Computed values

1. V₃Nb₃As₂ in R32, +0.8% strain applied along the [112̄0] axis: PBE volume 15.2 Å³ per atom
2. B2 CoTi in Pm3̄m, -0.75% strain applied along the [111] axis: SCAN (remark: doubtful) mean density of states in a window of roughly ±0.2 eV centred on EF 1.431 states/eV per atom, average Fermi velocity 3.056 10⁵ m/s
3. Ga₄Mn in Im3̄m: PBEsol largest local magnetic moment (spin contribution) 1.054 Bohr magnetons; vs expt.: ordered moment 0.8 μB (cubic PtHg4 type, for Mn, 1.5 K, neutron powder diffraction)
4. Sr2CuWO6 in I4/m: LDA mean density of states in a window of roughly ±0.2 eV centred on EF 0.164 states/eV per atom, spin polarization P close to the Fermi level 19.69 %, largest local magnetic moment (spin contribution) 0.433 Bohr magnetons; vs expt.: ordered moment 0.57 μB (for Cu, 3 K, high-flux neutron powder diffraction)